First-principles data

DFT (LDA) run on Hf₂TiVO₈ [P2/m, monoclinic] finished: highest spin magnetic moment among all atomic sites = 0.976 Bohr magnetons
HSE06@PBE run on ordered Ga₀.₄Al₀.₆P [Cm, monoclinic], (010)-oriented surface, d_slab = 7.7 Å finished: calculated band gap = 2.13 eV
DFT-PBEsol run on Sc₂SeTe₂ [P6̄m2, hexagonal], (112̄0)-oriented surface, d_slab = 6.5 Å finished: calculated band gap = 0.00 eV
DFT (LDA) run on fluorite-type SrF₂ finished: unit cell dimension a = 5.670 Å, ρ = 4.576 g/cc, mean nearest-neighbour (NN) spacing = 2.455 Å, separation of the closest pair of atoms = 2.455 Å [observed: a = 5.8 Å (fluorite type), density 4.2 g/cm³]
DFT-PBE run on MgZnO2 [P-4m2] finished: direction-averaged optical dielectric constant = 3.776
DFT-PBE run on Pd5InAs [P4/mmm] finished: unit cell dimension a = 4.050 Å, c = 7.087 Å [observed: a = 3.966, c = 6.931 Å (tetragonal)]
DFT-r2SCAN run on ordered GaAs₀.₆Sb₀.₄ [Cm, monoclinic], neutral vacant As site (site 1 of 3), 30-atom simulation cell, with respect to the elemental phases finished: energy of formation = 3.48 eV
PET-OMat-S (machine-learned potential) run on CuAl₂ [Cmmm, orthorhombic], neutral Al antisite on the Cu site, Cu-rich case, periodic cell with 36 atoms finished: energy of formation = 0.35 eV
PET-OMAD-S (machine-learned potential) run on In₂Ga₂N₃As [Cm, monoclinic] finished: B_0 = 103 GPa
DFT-PBEsol run on TaNb₂CN₂ [Imm2, orthorhombic], (010)-oriented surface, d_slab = 6.6 Å finished: mean nearest-neighbour (NN) spacing = 2.125 Å, extent of the slab's atomic coordinates along the surface normal = 4.696 Å, separation of the closest pair of atoms = 2.022 Å
DFT-r2SCAN run on ordered Cd₀.₁₂₅Zn₀.₈₇₅S [P3m1, trigonal], substitutional Ag impurity at the Cd site, 1-in-4 replacement (remark: doubtful: the moment doesn't fit the electron count, so bands are partly filled on this k-mesh) finished: calculated widest band gap in the vicinity of the Fermi level = 1.893 eV, calculated electronic gap between occupied and empty levels = 0.000 eV
DFT-PBE run on ZnPb [P4/mmm, tetragonal] (remark: doubtful: the k-mesh, or the interpolation on it, may be too coarse) finished: B_0 = 43 GPa
DFT (LDA) run on Ti₂CrN₃ [I4/mmm, tetragonal], (110)-oriented surface, d_slab = 8.4 Å finished: net spin moment = 0.44 μB per atom
DFT-PBE run on Mn₅O₈ [C2/m, monoclinic], neutral vacant O site (site 2 of 3), Mn-rich case, periodic cell with 26 atoms finished: energy of formation = 0.86 eV
DFT-PBE run on B20 NiSi [P2₁3, cubic], (001)-oriented surface, d_slab = 4.5 Å finished: workfunction = 4.84 eV [observed: NiSi (Pnma): work function 4.7 eV]
DFT (LDA) run on BaSrSb₄O₁₂ [P2/m, monoclinic], neutral vacant O site (site 3 of 4), 36-atom simulation cell, with respect to the elemental phases (remark: doubtful: it includes the strain energy of another functional's geometry) finished: energy of formation = 3.82 eV
PBE+D4 run on InAl₂AsSb₂ [Cm, monoclinic], (010)-oriented surface, d_slab = 8.7 Å finished: calculated band gap = 0.94 eV
DFT-PBE run on RuCoNiSi6 [Imm2], (100) surface, 5.7 Å film finished: density of states within about 0.2 eV of the Fermi energy = 0.398 states/eV per atom
PBEsol+D3(BJ) run on K₄ZnAs₂ [R3̄m, rhombohedral], (112̄0)-oriented surface, d_slab = 14.2 Å finished: CBM depth below vacuum = 1.88 eV
DFT-PBE run on Zn₂CdS₃ [Cmc2₁, orthorhombic] finished: highest Gamma-point phonon wavenumber of the calculated cell = 311.9 cm^-1, formation energy referenced to the P63mc phases of CdS and ZnS = 4.106 meV atom⁻¹
DFT-PBE run on Ag₂CuSn [Pmmn, orthorhombic], (100)-oriented surface, d_slab = 4.7 Å finished: density of states within about 0.2 eV of the Fermi energy = 0.518 states/eV per atom
DFT-PBE run on cubic BaZrO₃ [Pm3̄m, cubic], neutral H interstitial defect, 35-atom simulation cell, with respect to the elemental phases (remark: doubtful: it includes the strain energy of another functional's geometry) finished: energy of formation = 2.29 eV
HSEsol run on alpha-CuInSe₂, (110)-oriented surface, d_slab = 6.1 Å finished: CBM depth below vacuum = 4.36 eV [observed: CuInSe2 (chalcopyrite, I-42d): electron affinity 4.58 eV (300 K)]
DFT-PBE run on ordered Hf₀.₅Zr₀.₅N [P6̄m2, hexagonal] (remark: doubtful) finished: mean Fermi velocity ⟨v_F⟩ = 4.777 10⁵ m/s
PET-OMat-S (machine-learned potential) run on NbCd₃ [Pm3̄m, cubic], (111)-oriented surface, d_slab = 4.9 Å finished: surface formation energy = 1.01 J/m^2
HSE06@PBE run on w-BN, (112̄0)-oriented surface, d_slab = 6.4 Å finished: calculated smallest direct gap = 5.517 eV [observed: BN (hexagonal (h-BN), P63/mmc): smallest direct gap 6.45 eV (film, doped, 300 K, photocurrent excitation spectroscopy)]
DFT-PBE run on NbO [Pm3̄m, cubic], (110)-oriented surface, d_slab = 13.8 Å finished: workfunction = 3.25 eV
MACE-MPA-0+D3(BJ) (machine-learned potential) run on SnZnTe2 [R3m] finished: atomic volume = 31.6 Å^3/atom
GFN1-xTB (tight binding) run on Si2CGe [R3m] finished: density of states within about 0.4 eV of the Fermi energy = 0.141 states/eV per atom
DFT-PBEsol run on zinc-blende InP [F-43m] finished: unit cell dimension a = 5.879 Å, ρ = 4.766 g/cc, mean nearest-neighbour (NN) spacing = 2.546 Å, mean P–neighbor distance (4 nearest neighbors) = 2.546 Å [observed: a = 5.869 Å (cubic), density 4.78 g/cm³ (single crystal, 298 K)]
DFT (LDA) run on Cd2HgSTe2 [Imm2], (010) surface, 8.9 Å film finished: ionization potential (IP) = 5.41 eV
PBE+D3(BJ) run on Mg6P2SbAs [C2/m] finished: enthalpy of formation = -0.40 eV/atom